Computed values

With HSE06 hybrid DFT, we obtain for CaZn2P2 (P-3m1) a computed E_g^dir of 1.995 eV. Calculations on Al1 Ga1 N2 (R-3m, rhombohedral) (+0.8% [0001] uniaxial strain) with HSE06@PBE yield a computed E_g^dir of 4.155 eV. With DFT (PBEsol), we obtain for aluminum arsenide (-2% isotropic strain within the (111) plane) (remark: without LO-TO splitting) a highest optical phonon frequency at Γ of 367 cm-1. Experiment gives unstrained AlAs (zinc blende, F-43m) a highest zone-centre phonon of 363 cm⁻¹ (Raman). Calculations on indium phosphide (-2.4% [110] uniaxial strain) with Vashishta (force field) yield a ΔE vs. the undeformed cell of 3.891 meV per atom and an applied uniaxial stress (σ > 0 for tension) of -2.046 GPa. Calculations on cadmium selenite (R-3c, rhombohedral) with r2SCAN meta-GGA yield a density of states N(E) averaged over approximately E_F ± 0.2 eV of 0.705 states/eV per atom. Calculations on beta-HgS (F-43m) with DFT (PBEsol) yield a v_L (polycrystal) of 3.280 km/s, an aggregate shear-wave velocity V_S of 1.447 km/s and a Debye temperature from elastic constants of 165.2 K. In experiments on HgS (cinnabar, P3121), the longitudinal speed of sound is 2.4 km/s and the transverse speed of sound is 1.27 km/s. In experiments on HgS (phase not stated), the Debye temperature is 152 K (calorimetric, extrapolated to 0 K). With DFT (PBEsol), we obtain for rock-salt BaTe (Fm-3m) (+0.75% uniaxial strain along [110]) a B_0 of 32 GPa. Experiment gives unstrained BaTe (rock-salt, Fm-3m) a bulk modulus of 30.5 GPa. With DFT (PBEsol), we obtain for Ag1 Pd1 Sb1 Sn1 (P3m1, trigonal) a bulk resistivity × MFP, directional mean of 11.72 10⁻¹⁶ Ω m², an in-plane ρλ product of 10.16 10⁻¹⁶ Ω m², an out-of-plane (c-axis) ρλ product of 16.89 10⁻¹⁶ Ω m², a Poisson's ratio (Voigt–Reuss–Hill average) of 0.366, a v_L (polycrystal) of 3.754 km/s and an aggregate shear-wave velocity V_S of 1.723 km/s. With DFT (PBE), we obtain for rock-salt tin antimonide a density of states N(E) averaged over approximately E_F ± 0.4 eV of 0.518 states/eV per atom. Calculations on C1 Nb1 Ti1 (P3m1, trigonal) with PET-MAD-S 1.6 (machine-learned potential) yield a softest optical mode frequency at q = 0 (negative if unstable) of 195.6 cm-1. Calculations on calcite-type aluminum orthoborate with PBE0 yield a computed energy band gap of 8.65 eV. With DFT (PBEsol), we obtain for trigonal magnesium antimonide (-1% [11-20] uniaxial strain) a softest optical mode frequency at q = 0 (negative if unstable) of 74.79 cm-1. With DFT (PBEsol), we obtain for rutile tin dioxide (under an applied pressure of 3 GPa) an a-axis lattice constant of 4.745 Å, a cell parameter along the c axis of 3.212 Å, a mass density of 6.921 g/cm³, an average distance from each atom to its closest neighbor of 2.054 Å, a shortest O nearest-neighbour distance of 2.054 Å and a longest O–neighbour distance in the first coordination sphere of 2.067 Å. When SnO2 (P42/mnm) at ambient pressure is measured, a = 4.74 Å and the density is 6.95 g/cm³ (298 K). Calculations on ScAlN2 (R3m) (+1% uniaxial strain along [1-100], other dimensions held) with DFT (PBEsol) (remark: doubtful) yield an electron effective mass m* of 1.68 m₀. Calculations on N3 Si2 Zr1 (P-3m1, trigonal) with DFT (PBEsol) yield a B_0 of 249 GPa. With DFT-LDA, we obtain for rock-salt silver chloride (under an applied pressure of 4 GPa) a m_h* (harmonic average over directions) of 0.538 m₀, a G_VRH of 8.47 GPa, an E_Hill of 24.64 GPa, an elastic stiffness c11 of 135.2 GPa and an elastic stiffness c12 of 67.48 GPa. When AgCl (Fm-3m) at ambient pressure is measured, the Young's modulus is 19.99 GPa (single crystal) and the C11 is 60.1 GPa (single crystal, 293 K, ultrasonic). When AgCl (NaCl structure, Fm-3m) at ambient pressure is measured, the C12 is 36 GPa. When AgCl (rock salt, Fm-3m) at ambient pressure is measured, the shear modulus is 7.94 GPa (295 K, Hill average of single-crystal elastic constants, ultrasonic pulse). With HSE06@PBE, we obtain for zircon (ZrSiO4) (under an applied pressure of 10 GPa) a computed energy band gap of 7.12 eV. Measurements on ZrSiO4 (body-centred tetragonal, I41/amd) at ambient pressure find a band gap of 6.5 eV (approximate). Calculations on B2 SiOs with rev-vdW-DF2 yield a volume of 12.9 Å3/atom. When SiOs (P213) is measured, the volume is 13.22 Å³/atom (diffraction). Calculations on fcc nickel hydride with DFT (PBEsol) yield a bulk resistivity at room temperature of 4.2 micro-ohm cm. Calculations on white tin (tin) (under an applied pressure of 2 GPa) with r2SCAN meta-GGA yield a volume of 26.6 Å3/atom. Experimentally, Sn (I41/amd) at ambient pressure has a volume of 27.05 Å³/atom (diffraction). Calculations on hcp silver (P63/mmc, hexagonal) with DFT-LDA yield a density of states N(E) averaged over approximately E_F ± 0.2 eV of 0.276 states/eV per atom and an avg. Fermi velocity v_F of 12.88 10⁵ m/s. With DFT-LDA, we obtain for Na1 Se2 Ti1 (R-3m, rhombohedral) a magnetic moment per atom of 0.00 Bohr magnetons per atom. Calculations on C6 Y1 (Pm-3m, cubic) with TPSS yield a volume of 9.8 Å3/atom. With DFT (PBEsol), we obtain for rhombohedral antimony a Drude plasma frequency for light polarized along c of 2.001 eV and an out-of-plane (c-axis) ρλ product of 94.98 10⁻¹⁶ Ω m².